Calculated properties

According to BEEF-vdW, Zr4PtCu (space group I422) (-2% biaxial strain in the (100) plane) has a volume per atom of 20 A^3/atom.

According to PET-MAD-S 1.6+D3(BJ) (machine-learned potential), ScOI (space group C2/m) (-2% biaxial strain in the (100) plane) has an energy relative to the unstrained structure of 9.204 meV atom⁻¹ and a mean in-plane stress σ_∥ (positive = tensile) of -3.443 GPa.

According to LAK, BrClH4Hg2N2 (space group Pmm2) (+2.4% biaxial strain in the (001) plane, other dimensions held) has a harmonic mean of the directional hole effective masses of 0.954 m_0.

Measurements on unstrained MoTe2 (P63/mmc) find a smallest direct gap of 1.06 eV (spectroscopic ellipsometry). According to DFT (LDA), 2H-MoTe2 (+6.75% shear strain between [1-100] and [0001]) has a calculated smallest direct gap of 0.992 eV.

According to OFR2, Ag4SnSb (silver tin antimonide) (space group P4mm) has a calculated energy band gap of 0.0 eV.

At the PET-MAD-S 1.6 (machine-learned potential) level, MgSnF6 (space group Fm-3m) shows a volume per atom of 15 A^3/atom.

At the DFT-PBEsol level, AlGaN2 (space group P3m1) (at 3 GPa) shows a conduction-band effective mass of 0.24 m_0.

According to AM05, intermetallic Ti4GaSn (space group P-6m2) (remark: doubtful: it includes the strain energy of another functional's geometry) has a formation energy per atom of -0.4 eV/atom.

According to CAM-B3LYP, SrZrO3 (space group Pnma) (+2.4% uniaxial strain along [100]) has a calculated smallest direct gap of 8.534 eV, an energy relative to the unstrained structure of 5.527 meV atom⁻¹ and an applied uniaxial stress (σ > 0 for tension) of 5.335 GPa.

According to mBJ, In7AlN8 (space group Cm) (at 8 GPa) has a conduction-band effective mass of 0.15 m_0.

At the DFT-PBEsol level, MnCoNi6 (space group Pmm2) shows a DOS within ~0.2 eV of E_F of 1.203 states/eV per atom, a spin polarisation near the Fermi level of -54.31 % and a largest atomic spin magnetic moment of 3.018 μB.

According to DFT-r2SCAN, GeSi6Sn (space group C2) (C2 order) has a configurational energy (I-4 ordering taken as zero) of -1.864 meV atom⁻¹.

As measured, unstrained MnCo2Ge (Fm-3m) has a saturation moment per atom of 1.33 μB (bulk). At the DFT-PBEsol level, MnCo2Ge (space group Fm-3m) (+1.5% biaxial strain in the (001) plane) shows a net magnetization of 1.3 μB per atom.

At the DFT-r2SCAN level, SnSe2 (tin selenide) (space group Pbca) (remark: doubtful) shows a DOS within ~0.4 eV of E_F of 0.401 states/eV per atom, a Voigt–Reuss–Hill shear modulus of 5.00 GPa, an isotropic Young's modulus in the Voigt–Reuss–Hill (VRH) scheme of 14.40 GPa, a Poisson's ratio (Voigt–Reuss–Hill average) of 0.441, an aggregate compressional wave velocity V_P of 3.018 km s⁻¹ and an isotropic aggregate V_S of 0.984 km s⁻¹.

According to DFT-HSE06, Ti2CoSi2 (titanium cobalt silicide) (space group P4/mbm) has a DOS within ~0.2 eV of E_F of 0.289 states/eV per atom, a Voigt–Reuss–Hill shear modulus of 132.7 GPa, an isotropic Young's modulus in the Voigt–Reuss–Hill (VRH) scheme of 322.3 GPa, a second-order elastic constant C11 of 343.1 GPa, a second-order elastic constant C12 of 132.0 GPa and a second-order elastic constant C13 of 107.0 GPa.

At the MACE-MPA-0 (machine-learned potential) level, K2CP2 (space group C2/m) shows a volume per atom of 28 A^3/atom.

Measurements on InKP2S7 (C2) at ambient pressure find a volume of 24.74 Å³/atom (diffraction). At the DFT-HSE06 level, InKP2S7 (space group C2) (at 2 GPa) shows a volume per atom of 24 A^3/atom.

At the DFT-r2SCAN level, AgBr2CsF (space group I4/mmm) shows a formation energy per atom of -1.4 eV/atom.

At the DFT-PBEsol level, Cr2TaHfC4 (chromium tantalum hafnium carbide) (space group P2/m) (remark: not the ground state) shows a volume per atom of 10 A^3/atom.

According to DFT-r2SCAN, Al7As7InP (space group Cm) (at 8 GPa) has a maximum first-shell Al–neighbour separation r_max of 2.407 Å and a (V − V_0)/V_0 of -8.425 %.

According to HSE06+D3, CH3Cl (space group Cmc21) (at 4.5 GPa) has an a-axis length of 5.793 Å, a b lattice parameter of 4.642 Å, a length of lattice vector c of 6.968 Å, a density of 1.790 g/cc, a mean nearest-neighbor separation of 1.219 Å and a smallest first-neighbour distance of carbon of 1.082 Å.

According to DFT-PBEsol, intermetallic Hf2VAl (space group P4/mmm) has a net magnetization of 0.1 μB per atom.

According to PET-OMat-S (machine-learned potential), C5SiSn4 (space group R3m) (remark: doubtful: it includes the strain energy of another functional's geometry) has a formation energy per atom of 1.2 eV/atom.

At the GFN1-xTB (tight binding) level, In6GaN7 (space group R3) (+2.4% uniaxial strain along [1-100], other dimensions held) shows an energy relative to the unstrained structure of 3.732 meV atom⁻¹ and an applied uniaxial stress (σ > 0 for tension) of 2.951 GPa.